NaNiTi2F11 (space group C2/m) | r2SCAN | magnetic moment: 0.13 μB per atom
RbTiBr3 (space group P63/mmc), biaxially strained by -2.4% in the (11-20) plane | PBEsol | magnetic moment: 0.27 μB per atom
Co3Ga (space group Cmcm), spin-polarized, FM | LDA | magnetic moment: 0.73 μB per atom
La2MnCuSi4 (space group Amm2) | PBEsol | magnetic moment: 0.29 μB per atom
VHf3S4Te4 (space group P3m1), strained +1.2% in shear between [11-20] and [0001] | r2SCAN+rVV10 | magnetic moment: 0.10 μB per atom
NpH3 (space group P-3m1), biaxially strained by +2.4% in the (0001) plane | AM05+SOC | magnetic moment: 0.00 μB per atom
ordered Sr0.5Ca0.5RuO3 (space group P4/mmm), lattice parameters set to SrCaSn2O6 values | LDA (VWN) | magnetic moment: 0.38 μB per atom
β-O (space group R-3m), biaxially strained by +2% in the (0001) plane | r2SCAN | magnetic moment: 1.00 μB per atom
MnCo3 (space group P63/mmc), -1% biaxial strain in the (0001) plane | PBEsol (remark: doubtful) | magnetic moment: 0.47 μB per atom; vs measured: unstrained Co0.75Mn0.25 (alloy, Fm-3m): saturation moment per atom 0.5 μB (magnetisation)
Na5CoSeO2 (space group P4/mmm) | MS-PBEl | magnetic moment: 0.22 μB per atom
RuAg7 (space group I4/mmm) | LDA | magnetic moment: 0.00 μB per atom
Ce2CuRuSi2 (space group P-4m2), biaxially strained by +0.75% in the (001) plane | r2SCAN | magnetic moment: 0.44 μB per atom
BaGd2Se3 (space group C2/m), +1.6% biaxial strain in the (100) plane, other dimensions held | PBEsol | magnetic moment: 0.00 μB per atom
LiNi5 (space group P-62m) | PBEsol | magnetic moment: 0.41 μB per atom
IrMn (space group P4/mmm), biaxially strained by +1% in the (001) plane | PBEsol | magnetic moment: 0.00 μB per atom
NbMoTi2O8 (space group C222), -4.5% biaxial strain in the (001) plane | PBEsol | magnetic moment: 0.17 μB per atom
CrAl3 (space group I4/mmm), under uniaxial strain of +2% in the [001] direction, other dimensions fixed | r2SCAN (remark: not the ground state) | magnetic moment: 0.65 μB per atom
PtCoSn (space group C2/m) | PBEsol | magnetic moment: 0.24 μB per atom
Ag2CrS2F (space group P-3m1), uudd state | HSE06 | magnetic moment: 0.00 μB per atom
MnSb4Se7 (space group C2/m), parallel (FM) spin order | HSE06 | magnetic moment: 0.42 μB per atom
Mn2Fe3Pt3 (space group R-3m), lattice parameters set to Mn2Fe3Co3 values | PBEsol | magnetic moment: 0.22 μB per atom
InCr5S8 (space group C2/m) | HSE06 | magnetic moment: 1.07 μB per atom
CoNi5 (space group P4/mmm), biaxially strained by +1.5% in the (001) plane | r2SCAN-L | magnetic moment: 0.82 μB per atom
Fe2P2N3Br3 (space group P1) | r2SCAN | magnetic moment: 0.00 μB per atom